Crystal	Space group	Case	Theory	Remark	Result	measured
PdPtGeSi	Pm, No. 6	-	GGA-PBEsol	-	cell volume per atom 15.4 Å³/atom	-
YScGe	I4/mmm, No. 139	-	PET-OMat-S (machine-learned potential)	-	C44 41.35 GPa	-
CsAgF3	I4/mcm	-1.2% biaxial strain in the (100) plane	PET-OMat-S (machine-learned potential)	-	cell volume per atom 18.8 Å³/atom	unstrained CsAgF3 (I4/mcm): volume = 17.94 Å³/atom (diffraction)
Ta2O5	Pmmn	-	PBE0@PBE	-	theoretical bandgap energy 4.71 eV	Ta2O5 (phase not stated): band gap = 4.0 eV (n-type)
TaRhCo₂	P4/mmm, No. 123	+0.75% biaxial strain in the (100) plane	GGA-PBEsol	without LO-TO splitting	top zone-centre optical mode 253 cm-1	-
SrTi₂B₂O₇	R32, No. 155	+1.5% uniaxial strain along [11-20]	LDA+U	-	net spin moment 0.17 μB/atom	-
Ti₃Hf₂C₂N₃	I4/mmm, No. 139	-	PET-OMat-S (machine-learned potential)	-	cell volume per atom 10.9 Å³/atom	-
SrCaMn2Bi4	P4mm	+2.4% uniaxial strain along [100], other dimensions held	GGA-PBEsol	not the ground state	net spin moment 0.98 μB/atom	-